Formula & Space group & Case & Method & Remark & Result & measured \\
\hline
WCr10 & C2/m & -0.5% biaxial strain in the (010) plane & r²SCAN & - & calculated bandgap energy 0.0 eV & - \\
Zn5PbSe6 & P3m1 & - & r²SCAN+D3(BJ) & - & electron band mass 0.82 m₀ & - \\
Rh2UGe2 & I4/mmm & - & r²SCAN & - & ΔEf -0.7 eV per atom & - \\
AuKPSe3 & C2/m & under uniaxial strain of +1.2% in the [100] direction & HSE & - & calculated bandgap energy 2.0 eV & unstrained AuKPSe3 (C2/m): band gap 1.93 eV (powder, 295 K, diffuse reflectance absorption edge) \\
Ta3C2 & Cmcm & - & GGA-PBEsol & - & V/N 12 Å³ per atom & - \\
Ga2B2P3Sb & R3m & - & PET-MAD-S 1.6 (machine-learned potential) & - & V/N 17 Å³ per atom & - \\
Mn3Ni5 & I4/mmm & - & MS-B86bl & - & net magnetic moment μ 1.8 μ_B/atom & - \\
Ga2Hf5C3 & R-3m & - & GGA-PBEsol & - & near-Fermi-level density of states (DOS, window half-width ≈ 0.2 eV) 0.261 states/eV per atom & - \\
Nb11Ti & Cmmm & - & PET-OMat-S (machine-learned potential) & without LO-TO splitting & highest-frequency Γ mode without LO–TO splitting 216 cm⁻¹ & - \\
ScRhIn5 & P4/mmm & -0.5% uniaxial strain along [100] & GGA-PBEsol & - & calculated bandgap energy 0.0 eV & - \\
SnCu4Mg & F-43m & - & MACE-MPA-0 (machine-learned potential) & - & V/N 15 Å³ per atom & - \\
RbYIn2Cl6 & R3 & - & vdW-DF-cx & doubtful & electron band mass 1.13 m₀ & - \\